{"formula": "MnGa2O4", "sg": "No. 74", "xc": "Boltzmann equation in r2SCAN+U", "remark": "without scattering by spins", "ratio of the best direction's lattice thermal conductivity to the worst's at 300 K by the Boltzmann equation in r2SCAN+U": 1.13, "lattice thermal conductivity in its worst direction at 300 K by the Boltzmann equation in r2SCAN+U [W/(m K)]": 15.63, "mean lattice thermal conductivity in r2SCAN+U at 300 K [W/(m K)]": 16.59}
{"formula": "Fe13O15", "sg": "No. 2", "xc": "Boltzmann equation in r2SCAN+U", "remark": "without scattering by spins", "ratio of the best direction's lattice thermal conductivity to the worst's at 300 K by the Boltzmann equation in r2SCAN+U": 1.31, "lattice thermal conductivity in its worst direction at 300 K by the Boltzmann equation in r2SCAN+U [W/(m K)]": 3.16, "mean lattice thermal conductivity in r2SCAN+U at 300 K [W/(m K)]": 3.68}
{"formula": "K2Cu3Ge5O14", "sg": "No. 2", "xc": "Boltzmann equation in r2SCAN+U", "remark": "without scattering by spins", "ratio of the best direction's lattice thermal conductivity to the worst's at 300 K by the Boltzmann equation in r2SCAN+U": 2.46, "lattice thermal conductivity in r2SCAN+U at 300 K in the worst direction [W/(m K)]": 1.27, "mean lattice thermal conductivity at 300 K by the Boltzmann equation in r2SCAN+U [W/(m K)]": 2.26}
{"formula": "AlMoO3", "sg": "No. 11", "xc": "Boltzmann equation in r2SCAN+U", "remark": "without scattering by spins", "ratio of the best direction's lattice thermal conductivity to the worst's at 300 K by the Boltzmann equation in r2SCAN+U": 2.67, "lattice thermal conductivity in its worst direction at 300 K by the Boltzmann equation in r2SCAN+U [W/(m K)]": 16.61, "mean lattice thermal conductivity at 300 K by the Boltzmann equation in r2SCAN+U [W/(m K)]": 29.20}
{"formula": "Bi2MnScO6", "sg": "No. 15", "xc": "Boltzmann equation in r2SCAN+U", "remark": "without scattering by spins", "ratio of the best direction's lattice thermal conductivity to the worst's at 300 K by the Boltzmann equation in r2SCAN+U": 1.32, "lattice thermal conductivity in its worst direction at 300 K by the Boltzmann equation in r2SCAN+U [W/(m K)]": 1.97, "mean lattice thermal conductivity in r2SCAN+U at 300 K [W/(m K)]": 2.34}
{"formula": "Sr6MnSc(BO3)6", "sg": "No. 2", "xc": "Boltzmann equation in r2SCAN+U", "remark": "without scattering by spins", "ratio of the best direction's lattice thermal conductivity to the worst's at 300 K by the Boltzmann equation in r2SCAN+U": 1.24, "lattice thermal conductivity in its worst direction at 300 K by the Boltzmann equation in r2SCAN+U [W/(m K)]": 2.11, "mean lattice thermal conductivity in r2SCAN+U at 300 K [W/(m K)]": 2.30}
{"formula": "9R-BaMnO3", "sg": "No. 166", "xc": "Boltzmann equation in r2SCAN+U", "remark": "without scattering by spins", "ratio of the best direction's lattice thermal conductivity to the worst's at 300 K by the Boltzmann equation in r2SCAN+U": 1.20, "lattice thermal conductivity in its worst direction at 300 K by the Boltzmann equation in r2SCAN+U [W/(m K)]": 5.94, "mean lattice thermal conductivity at 300 K by the Boltzmann equation in r2SCAN+U [W/(m K)]": 6.34, "mean lattice thermal conductivity in r2SCAN+U at 300 K in grains of 20 nm [W/(m K)]": 2.94}
{"formula": "delafossite CuFeO2", "sg": "No. 166", "xc": "Boltzmann equation in r2SCAN+U", "remark": "without scattering by spins", "ratio of the best direction's lattice thermal conductivity to the worst's at 300 K by the Boltzmann equation in r2SCAN+U": 1.90, "lattice thermal conductivity in r2SCAN+U at 300 K in the worst direction [W/(m K)]": 17.14, "mean lattice thermal conductivity at 300 K by the Boltzmann equation in r2SCAN+U [W/(m K)]": 22.28, "experimental value": "thermal conductivity 6 W/(m K) (304 K)"}
{"formula": "NiWO4", "sg": "P2/c", "xc": "Boltzmann equation in r2SCAN+U", "remark": "without scattering by spins", "ratio of the best direction's lattice thermal conductivity to the worst's at 300 K by the Boltzmann equation in r2SCAN+U": 1.79, "lattice thermal conductivity in its worst direction at 300 K by the Boltzmann equation in r2SCAN+U [W/(m K)]": 6.88, "mean lattice thermal conductivity at 300 K by the Boltzmann equation in r2SCAN+U [W/(m K)]": 9.22, "mean lattice thermal conductivity in r2SCAN+U at 300 K in grains of 50 nm [W/(m K)]": 5.0}
{"formula": "CrP2O7", "sg": "No. 4", "xc": "Boltzmann equation in r2SCAN+U", "remark": "without scattering by spins", "ratio of the best direction's lattice thermal conductivity to the worst's at 300 K by the Boltzmann equation in r2SCAN+U": 1.96, "lattice thermal conductivity in its worst direction at 300 K by the Boltzmann equation in r2SCAN+U [W/(m K)]": 3.06, "mean lattice thermal conductivity in r2SCAN+U at 300 K [W/(m K)]": 4.10}
{"formula": "popovite (Cu5O2(AsO4)2)", "xc": "Boltzmann equation in r2SCAN+U", "remark": "without scattering by spins", "ratio of the best direction's lattice thermal conductivity to the worst's at 300 K by the Boltzmann equation in r2SCAN+U": 2.73, "lattice thermal conductivity in its worst direction at 300 K by the Boltzmann equation in r2SCAN+U [W/(m K)]": 1.52, "mean lattice thermal conductivity at 300 K by the Boltzmann equation in r2SCAN+U [W/(m K)]": 2.84, "mean lattice thermal conductivity in r2SCAN+U at 300 K in grains of 50 nm [W/(m K)]": 1.9}
{"formula": "CrHf2O6", "sg": "No. 2", "xc": "Boltzmann equation in r2SCAN+U", "remark": "without scattering by spins", "ratio of the best direction's lattice thermal conductivity to the worst's at 300 K by the Boltzmann equation in r2SCAN+U": 1.61, "lattice thermal conductivity in its worst direction at 300 K by the Boltzmann equation in r2SCAN+U [W/(m K)]": 9.38, "mean lattice thermal conductivity in r2SCAN+U at 300 K [W/(m K)]": 12.23}
{"formula": "Y3CoO6", "sg": "No. 36", "xc": "Boltzmann equation in r2SCAN+U", "remark": "without scattering by spins", "ratio of the best direction's lattice thermal conductivity to the worst's at 300 K by the Boltzmann equation in r2SCAN+U": 1.73, "lattice thermal conductivity in its worst direction at 300 K by the Boltzmann equation in r2SCAN+U [W/(m K)]": 2.96, "mean lattice thermal conductivity in r2SCAN+U at 300 K [W/(m K)]": 3.78}
{"formula": "Cu7V6O19", "sg": "P-1", "xc": "Boltzmann equation in r2SCAN+U", "remark": "without scattering by spins", "ratio of the best direction's lattice thermal conductivity to the worst's at 300 K by the Boltzmann equation in r2SCAN+U": 1.42, "lattice thermal conductivity in its worst direction at 300 K by the Boltzmann equation in r2SCAN+U [W/(m K)]": 1.78, "mean lattice thermal conductivity in r2SCAN+U at 300 K [W/(m K)]": 2.10}
{"formula": "CaNi2F6", "sg": "No. 162", "xc": "Boltzmann equation in r2SCAN+U", "remark": "without scattering by spins", "ratio of the best direction's lattice thermal conductivity to the worst's at 300 K by the Boltzmann equation in r2SCAN+U": 1.54, "lattice thermal conductivity in its worst direction at 300 K by the Boltzmann equation in r2SCAN+U [W/(m K)]": 5.74, "mean lattice thermal conductivity at 300 K by the Boltzmann equation in r2SCAN+U [W/(m K)]": 7.80}
{"formula": "Na4Ni5O10", "sg": "No. 2", "xc": "Boltzmann equation in r2SCAN+U", "remark": "without scattering by spins", "ratio of the best direction's lattice thermal conductivity to the worst's at 300 K by the Boltzmann equation in r2SCAN+U": 2.31, "lattice thermal conductivity in its worst direction at 300 K by the Boltzmann equation in r2SCAN+U [W/(m K)]": 4.67, "mean lattice thermal conductivity at 300 K by the Boltzmann equation in r2SCAN+U [W/(m K)]": 8.38, "mean lattice thermal conductivity in r2SCAN+U at 300 K in grains of 20 nm [W/(m K)]": 4.07}